Formula & Space group & System & Functional & Result & experimental value \\
\hline
MoW3Rh8 & P-1, triclinic & - & PBEsol & volume per atom 14.0 Å³/atom & - \\
Pt2Nb2MoWS12 & C2 & - & r²SCAN+rVV10 & density of states within about 0.4 eV of the Fermi energy 0.458 states/eV per atom & - \\
Pd2B & I4/mcm & - & r²SCAN & volume per atom 11.7 Å³/atom & Pd2B (Pnnm): volume 12.47 Å³/atom (diffraction) \\
zinc-blende GaN & - & uniaxial [110] strain of +1.6% & mTASK & average electron effective mass 0.17 m_e & unstrained GaN (zincblende, F-43m): electron mass 0.15 m_e \\
Pd3Ni13 & P-6m2, hexagonal & P = 5 GPa & PBEsol & computed energy band gap 0.00 eV & - \\
rhombohedral Bi2Te3 & R-3m, rhombohedral & uniaxial [0001] strain of +0.8% & HLE17 & hole effective mass (harmonic mean over directions) 0.234 m_e & unstrained Bi2Te3 (R-3m): hole mass 0.21 m_e (300 K) \\
Rh2Co & C2/m & +0.75% uniaxial strain along [010] & PBEsol & longest Rh–neighbour distance in the first coordination sphere 2.693 Å; strain averaged over the two transverse directions -0.211 % & - \\
La2TaNbO8 & P2, monoclinic & - & evGW0@PBEsol & computed energy band gap 5.81 eV & - \\
NiAu2CuIn2 & P3m1, trigonal & - & HSE06 & density of states within about 0.2 eV of the Fermi energy 0.236 states/eV per atom & - \\
CsReF6 & R-3m, rhombohedral & - & PBEsol & largest on-site spin moment 0.899 Bohr magnetons & - \\
Ni8AuPdSn2 & P3m1, trigonal & - & PBEsol & density of states within about 0.4 eV of the Fermi energy 1.187 states/eV per atom & - \\
VIrRhCo & Pmmm, orthorhombic & - & WC & density of states within about 0.2 eV of the Fermi energy 0.628 states/eV per atom; average vF 4.064 10⁵ m/s & - \\
SrIr2B2 & Fddd, orthorhombic & - & PBEsol & volume per atom 15.1 Å³/atom & volume 15.19 Å³/atom (diffraction) \\
CaSnO3 & R-3, rhombohedral & (0001)-plane biaxial strain: -4.5% & PBEsol & volume per atom 12.7 Å³/atom & unstrained CaSnO3 (R-3): volume 13.29 Å³/atom (diffraction) \\
Fe2Co5Ni & I4/mmm, tetragonal & uniaxial [001] strain of -2% & PBEsol & strain averaged over the two transverse directions 0.819 % & - \\
Hf2MoCo6Al3 & P4/mmm, tetragonal & lattice fixed to that of Ti2MoCo6Al3 & PBEsol & density of states within about 0.4 eV of the Fermi energy 0.795 states/eV per atom; spin polarization ratio near the Fermi energy -0.54 %; largest on-site spin moment 0.341 Bohr magnetons & - \\